Formula; Space group; System; Functional; Mean atomic volume [Å3/atom]; experimental value
Zr2MoRu3Si3; Amm2; -; PBEsol; 15; -
Hf1 Mo1 N2; P-6m2, no. 187; -; PET-OMAD-S (machine-learned potential); 12; -
spinel MgRh2O4; Fd-3m, no. 227; -; r2SCAN; 11; volume 11.08 Å³/atom (diffraction)
Ge2 Ni3 Pt5 Si6; Pm, no. 6; under uniaxial strain of +2.4% in the [100] direction; r2SCAN; 14; -
Ga2 Li1 Pd1; Fm-3m, no. 225; ε_biax = +0.8% in the (001) plane; PET-MAD-S 1.6 (machine-learned potential); 14; unstrained Ga2 Li1 Pd1 (Fm-3m): volume 13.87 Å³/atom (diffraction)
SrCaCd4Bi4; P2/m; -; SevenNet-l3i5 (machine-learned potential); 33; -
Si11 Sn1; Pmm2, no. 25; -; GFN1-xTB (tight binding); 23; -
Co1 Mo2 Ru5; Amm2, no. 38; -; PBE; 14; -